SnCl2 (C2/m), +2.4% biaxial strain in the (100) plane by HSE06 hybrid DFT -> computed energy gap 2.68 eV; vs experiment: unstrained SnCl2 (Pnma): band gap = 3.9 eV (300 K, diffuse reflectance)
tetragonal LaCu2Zn2B (P4/mmm) by HSE12s -> computed energy gap 0.00 eV
tetragonal ordered YOCl0.5I0.5 (P4mm), at the lattice parameters of La2O2ClI by HSE06 hybrid DFT -> computed energy gap 4.38 eV
GaSb by HISS -> computed energy gap 1.07 eV; vs experiment: band gap = 0.72 eV (cubic, 300 K)
LaSeCl (F-43m) by HSE06 hybrid DFT -> computed energy gap 4.14 eV
tetragonal YAsTe (P4/nmm), at p = 3 GPa by DFT-LDA -> computed energy gap 0.00 eV
monoclinic CoAl7 (P2/m), at the lattice parameters of AgAl7 by HSEsol+SOC -> computed energy gap 0.00 eV
PbSc2GeO6 (R3) by HSE06 hybrid DFT -> computed energy gap 3.52 eV
rhombohedral GeC (R-3m) by r2SCAN meta-GGA -> computed energy gap 0.71 eV
orthorhombic ordered Cs0.25Rb0.25Li0.5I (Imm2), +2% biaxial strain parallel to (100) by DSH -> computed energy gap 6.41 eV
hexagonal CsAgTe (P-6m2) by rSCAN -> computed energy gap 0.84 eV
orthorhombic Ni3S (Cmcm), +1.5% biaxial strain parallel to (001) by r²SCAN+rVV10 -> computed energy gap 0.00 eV